Computed values

Crystal & Space group & Case & observed & Functional & Remark & Electron affinity (EA) [eV] \\
\hline
Sn$_4$C$_3$Ge & R3m, No. 160 & (11$\bar{2}$0)-oriented surface, slab thickness = 7.5 Å & - & PBE+D3(BJ) & - & 4.26 \\
HgP4 & P21/c & (010) surface, 15.6 Å film & - & LAK & - & 4.33 \\
strontiofluorite (strontium difluoride) & - & (111)-oriented surface, slab thickness = 13.3 Å & - & PBEsol & - & 1.26 \\
calcium difluoride (CaF$_2$) & Pnma, No. 62 & (010)-oriented surface, slab thickness = 5.5 Å & - & HSE06@PBE & - & 1.45 \\
orthorhombic-I hafnium dioxide & Pbca, No. 61 & (001)-oriented surface, slab thickness = 5.0 Å & HfO2 (phase not stated): electron affinity = 2.5 eV & PBE & - & 4.05 \\
Sr$_2$HfSnO$_6$ & I4/m, No. 87 & (100)-oriented surface, slab thickness = 8.5 Å & - & PBEsol & - & 3.53 \\
boron nitride (BN) & Fmm2, No. 42 & two-dimensional (2D) nanosheet, thickness of 3 layers & BN (cubic, F-43m): electron affinity = -0.3 eV & rSCAN & - & 1.67 \\
In$_3$PSb$_2$ & Imm2, No. 44 & (010)-oriented surface, slab thickness = 20.1 Å & - & PBEsol & - & 4.37 \\
WSSe & P$\bar{3}$m1, No. 164 & two-dimensional (2D) nanosheet, thickness of 4 layers & - & LDA & - & 3.87 \\
AgSbSeTe & P3m1, No. 156 & (11$\bar{2}$0)-oriented surface, slab thickness = 6.4 Å & - & PBE & - & 4.45 \\
ordered MoS$_{1.5}$Se$_{0.5}$ & Pm, No. 6 & two-dimensional (2D) nanosheet, thickness of 2 layers & - & LDA & doubtful & 5.03 \\
CdSiN2 & R3m & (11-20) surface, 9.5 Å film & - & LDA & - & 5.05 \\
zinc-blende aluminium nitride & - & (110)-oriented surface, slab thickness = 6.2 Å & AlN (wurtzite, P63mc): electron affinity = 1.9 eV (298 K) & MS2 & - & 3.00 \\
monoclinic indium(II) selenide & C2/m, No. 12 & two-dimensional (2D) nanosheet, layer number N = 1 & InSe (layered, R3m): electron affinity = 4.45 eV (few layers) & HSE06@PBE & - & 3.44 \\
CdGeBr2Cl4 & - & sheet & - & PBEsol & - & 5.11 \\
ordered Hf$_{0.5}$Zr$_{0.5}$NI & R3m, No. 160 & two-dimensional (2D) nanosheet, thickness of 3 layers & - & HSEsol & doubtful & 4.01 \\
PbBrI & R3m & sheet, 2 layers & - & rSCAN & doubtful & 3.77 \\
ordered Sn$_{0.25}$Ge$_{0.75}$ & R3m, No. 160 & (11$\bar{2}$0)-oriented surface, H-passivated thin film, t = 6.4 Å & - & PBE & - & 3.75 \\
zinc-blende Si$_{0.5}$Ge$_{0.5}$ & F$\bar{4}$3m, No. 216 & (110)-oriented surface, H-passivated thin film, t = 3.9 Å & - & r2SCAN & - & 2.73 \\
ordered Ga$_{0.75}$Al$_{0.25}$N & P3m1, No. 156 & (11$\bar{2}$0)-oriented surface, slab thickness = 4.8 Å & - & HSE06@PBE & - & 3.84 \\
ordered In$_{0.5}$Ga$_{0.5}$Se$_{0.5}$Te$_{0.5}$ & P3m1, No. 156 & two-dimensional (2D) nanosheet, thickness of 4 layers & - & LDA & doubtful & 4.44 \\
LaSbTe & P4/nmm, No. 129 & (100)-oriented surface, slab thickness = 4.4 Å & - & PBEsol & - & 4.86 \\
MoSeTe & P63mc & sheet, 2 layers & - & PBE & doubtful & 3.44 \\
Zn2SSe & P3m1 & (11-20) surface, 5.9 Å film & - & r2SCAN & - & 3.40 \\
CdHgTe2 & P3m1 & (11-20) surface, 9.2 Å film & - & HSE06+D4 & - & 3.73 \\
aluminium antimonide (AlSb) & - & (110)-oriented surface, slab thickness = 10.9 Å & electron affinity = 3.65 eV (single crystal, (110) face, photoelectric threshold minus gap) & RPBE+D3 & - & 4.05 \\
LiCuS & P42/mmc & (101) surface, 12.7 Å film & - & PBE+D3 & - & 2.32 \\
ordered Ba$_3$Si$_{0.5}$Ge$_{0.5}$I$_2$ & Fdd2, No. 43 & (010)-oriented surface, slab thickness = 3.6 Å & - & HSE06@PBE & - & 1.84 \\
BeMgO2 & P3m1 & (11-20) surface, 4.5 Å film & - & HSE06@PBE & - & 1.93 \\
ordered Si$_{0.5}$Ge$_{0.25}$Sn$_{0.25}$ & R3m, No. 160 & (11$\bar{2}$0)-oriented surface, H-passivated thin film, t = 6.1 Å & - & HSE06 & - & 2.99 \\
GeSn$_2$N$_4$ & P2$_1$/m, No. 11 & (010)-oriented surface, slab thickness = 8.3 Å & - & HSE06 & - & 5.27 \\
molybdenum(IV) telluride (MoTe$_2$) & - & neutral Te-on-Mo antisite in a sheet, 36-atom simulation cell & - & PBEsol & - & 4.55 \\